DFT results

compound & symmetry & system & observed & method & result \\
\hline
orthorhombic K$_2$BiNbO$_6$ & Ima2 & - & - & r2SCAN & magnetic moment 0.0 μB/atom \\
tetragonal Mg$_2$AgAlGe$_2$ & P$\bar{4}$m2 & - & - & PBE & volume 19 Å³/atom \\
orthorhombic Yb$_2$AlSi$_2$ & Immm & - & - & r2SCAN & magnetic moment 0.0 μB/atom \\
monoclinic thorium titanate & C2/m & - & formation enthalpy -3.566 eV/atom (298 K, oxide melt drop solution calorimetry) & PBEsol & formation energy -3.4 eV/atom \\
tetragonal potassium niobate & P4mm & - & - & r2SCANh & magnetic moment 0.0 μB/atom \\
RaTe & P63/mmc & - & - & r2SCAN+rVV10 & magnetic moment 0.0 μB/atom \\
tetragonal TaV$_4$C$_4$ & I4/m & - & - & the learned potential PET-OMATPES, at its own relaxed structure and not DFT's & volume in a learned potential, at its own relaxed structure 10.36 Å³ per atom; formation energy in a learned potential, at its own relaxed structures -0.576 eV per atom; energy above rivals in a learned potential, at its own relaxed structures 65 meV per atom \\
trigonal LiSiO & P$\bar{3}$m1 & - & - & r2SCAN+rVV10 & formation energy -1.7 eV/atom \\
Hf3ZrN4 & P-6m2 & - & - & PBE & magnetic moment 0.0 μB/atom \\
Zr2CAs & P63/mmc & - & - & r2SCAN & magnetic moment 0.0 μB/atom \\
orthorhombic magnesium thioaluminate & Pnma & - & - & HSEsol & magnetic moment 0.0 μB/atom \\
LiCr2F6 & C2/c & - & - & r2SCAN+U & volume 11 Å³/atom \\
cubic CuV$_2$S$_4$ & F$\bar{4}$3m & - & CuV2S4 (spinel, Fd-3m): density 4.12 g/cm³ (X-ray density) & PBEsol & density 4.37 g/cm³; states at Fermi level 0.44 per eV per atom \\
monoclinic Ni$_6$GeBi$_3$S$_4$ & Cm & - & - & r2SCAN+rVV10 & volume 17 Å³/atom \\
tetragonal Ta$_8$HgSe & P4/nmm & ISPIN = 1 & - & r2SCAN+rVV10 & formation energy -0.1 eV/atom \\
rhombohedral Li$_2$Mn$_3$O$_4$ & R$\bar{3}$m & - & - & r2SCAN & formation energy -1.9 eV/atom \\
orthorhombic manganese tetrafluoride & Fdd2 & - & - & r2SCAN+rVV10 & spin polarisation of a current along its best direction 0.0 %; largest altermagnetic splitting 0.00 eV; mean altermagnetic splitting 0.000 eV; lead of the best altermagnetic order over the best other -4.2 meV per magnetic atom \\
triclinic TlPbCuO$_2$ & P$\bar{1}$ & - & - & r2SCAN+rVV10 & magnetic moment 0.0 μB/atom \\
tetragonal MnClF$_2$ & P4/mmm & - & - & r2SCAN & largest atomic moment 3.37 μB; magnetisation 0.68 T; size of the spin polarisation at Fermi level 100 %; lead of parallel spins over the best other order 29 meV per magnetic atom \\
rhombohedral PaNI & R$\bar{3}$m & - & - & vdW-DF-cx & formation energy -1.6 eV/atom \\
trigonal cadmium metaarsenate & P$\bar{3}$1m & - & - & r2SCAN+rVV10 & shear modulus 72 GPa; Young's modulus 188 GPa \\
trigonal Rb$_4$AsTe$_4$ & P3 & - & - & r2SCAN+rVV10 & magnetic moment 0.0 μB/atom \\
tetragonal K$_2$OsNbO$_6$ & P4/mmm & - & - & r2SCAN & volume 12 Å³/atom \\
monoclinic Ba$_4$Cu$_3$MoO$_{12}$ & C2/m & - & - & r2SCAN & density 6.45 g/cm³; energy above competing phases 60 meV/atom; cohesive energy 4.96 eV/atom \\